Calculated properties

formula & symmetry & theory & result & experimental value \\
\hline
strontium ruthenium cadmium oxide Sr$_2$RuCdO$_6$ & No. 12 & MACE-MPA-0 (machine-learned potential) & modulus of rigidity (Hill average) 32.45 GPa; Hill Young's modulus E$_{H}$ 88.87 GPa; VRH Poisson's ratio 0.369; longitudinal wave velocity of the polycrystalline aggregate 5.222 km/s; polycrystalline shear wave velocity 2.378 km/s; θ$_{D}$ from elastic constants 330.9 K & - \\
rhombohedral ordered Mg$_{0.4}$Hg$_{0.4}$Zn$_{0.2}$Se & R3m & PET-OMat-S (machine-learned potential) & modulus of rigidity (Hill average) 16.88 GPa; Hill Young's modulus E$_{H}$ 45.00 GPa; elastic modulus C$_{11}$ 71.60 GPa; elastic modulus C$_{12}$ 33.72 GPa; elastic modulus C$_{13}$ 29.13 GPa; elastic modulus C$_{33}$ 77.22 GPa & - \\
tetragonal ordered Cs$_{0.5}$Rb$_{0.5}$GaO$_{2}$ & I-4 & MACE-MPA-0 (machine-learned potential) & modulus of rigidity (Hill average) 24.89 GPa; Hill Young's modulus E$_{H}$ 65.70 GPa; elastic modulus C$_{11}$ 116.8 GPa; elastic modulus C$_{12}$ 34.30 GPa; elastic modulus C$_{13}$ 49.14 GPa; elastic modulus C$_{33}$ 64.54 GPa & - \\
tetragonal PtPdNb & I4mm & PET-OMat-S (machine-learned potential) & modulus of rigidity (Hill average) 51.46 GPa; Hill Young's modulus E$_{H}$ 142.4 GPa; VRH Poisson's ratio 0.384 & - \\
ScHfZr3 & Cm & PET-OMAD-S (machine-learned potential) & modulus of rigidity (Hill average) 25.67 GPa; Hill Young's modulus E$_{H}$ 69.72 GPa; highest Γ-point phonon frequency of the simulation cell 200.0 1/cm; mixing energy relative to ScZr$_{4}$ and ScHf$_{4}$ in the I4/m structure -1.222 meV atom⁻¹; VRH Poisson's ratio 0.358; longitudinal wave velocity of the polycrystalline aggregate 3.940 km/s & - \\
Al & - & PET-OMAD-S (machine-learned potential) & modulus of rigidity (Hill average) 37.25 GPa; Hill Young's modulus E$_{H}$ 96.99 GPa; elastic modulus C$_{11}$ 122.0 GPa; elastic modulus C$_{12}$ 61.32 GPa; elastic modulus C$_{44}$ 42.71 GPa; highest Γ-point phonon frequency of the simulation cell 310.8 1/cm & shear modulus 26.2 GPa (fcc), Young's modulus 68.9 GPa (wire), C11 108 GPa (fcc), C12 63 GPa (fcc), C44 29 GPa (face-centred cubic, literature experiment) \\
monoclinic ordered InSe$_{0.25}$S$_{0.75}$ & Cm & MACE-MPA-0+D3(BJ) (machine-learned potential) & modulus of rigidity (Hill average) 20.83 GPa; Hill Young's modulus E$_{H}$ 52.33 GPa; VRH Poisson's ratio 0.256 & - \\
monoclinic LuLaS$_{2}$F$_{2}$ & C2/m & PET-MAD-S 1.6 (machine-learned potential) & modulus of rigidity (Hill average) 36.80 GPa; Hill Young's modulus E$_{H}$ 97.65 GPa; highest Γ-point phonon frequency of the simulation cell 386.8 1/cm; VRH Poisson's ratio 0.327; longitudinal wave velocity of the polycrystalline aggregate 4.699 km/s; polycrystalline shear wave velocity 2.383 km/s & - \\